| compound | space group | case | method | remark | result | experiment |
|---|---|---|---|---|---|---|
| europium zinc phosphide EuZn2P2 | P-3m1 | - | PBE0 | - | volume 20.2 Å³/atom | - |
| Cs2HgCl4 | Pnma | - | HSEsol | - | energy of formation -1.58 eV/atom | - |
| LiSrAlF6 (LiSAF) | - | - | GGA-PBEsol | - | lattice constant a 5.079 Å; lattice constant c 10.239 Å | a = 5.084, c = 10.21 Å (LiCaAlF6 type) |
| copper indium telluride CuInTe2 | I-42d | - | r2SCAN+D3 | - | lattice constant a 6.196 Å; lattice constant c 12.410 Å | a = 6.161 Å (chalcopyrite) |
| MgAl2O4 spinel | - | with r2SCAN cell and atomic positions | LC-ωPBE | - | theoretical band gap 12.85 eV | - |
| barium bismuth iron sulfide Ba2BiFeS5 | Pnma | - | HSE06+D3 | in its own antiferromagnetic order | net moment 0.00 μB/atom | - |
| barium iron selenide BaFe2Se3 | Pnma | - | AM05 | - | energy of formation -0.83 eV/atom | - |
| CePt | Cmcm | - | rVV10 | - | energy of formation -1.11 eV/atom | formation enthalpy = -1.076 eV/atom (298 K, high temperature calorimetry) |
| scheelite-type BaWO4 | I41/a | - | PBEsol, under hydrostatic pressure | - | bulk modulus 62 GPa | bulk modulus = 57 GPa (scheelite, powder x-ray diffraction under pressure) |
| AlB2-type MnB2 | - | - | r²SCAN | - | volume 7.9 Å³/atom | volume = 7.92 Å³/atom (diffraction) |
| lutetium silicide LuSi | Cmcm | - | RPBE | - | lattice constant a 4.188 Å; lattice constant b 10.363 Å; lattice constant c 3.787 Å | a = 4.15, c = 3.75 Å (on the paper's own axes) |
| pyromorphite (Pb5(PO4)3Cl) | - | - | r2SCAN0 | - | theoretical least direct gap 5.85 eV | - |
| Bi12TiO20 | I23 | on the r2SCAN structure | r2SCAN0 | - | theoretical least direct gap 4.94 eV | - |
| CrBr3 | R-3 | - | HSEsol | - | theoretical least direct gap 3.20 eV | optical gap = 1.48 eV (1.6 K, photoluminescence) |
| Cs2ZnSn3Se8 | P212121 | - | HSEsol | - | energy of formation -0.77 eV/atom | - |
| trigonal Mg3Bi2 | - | - | vdW-DF2 | - | lattice constant a 4.799 Å; lattice constant c 7.743 Å | a = 4.67, c = 7.4 Å (anti-La2O3 type (D5_2)) |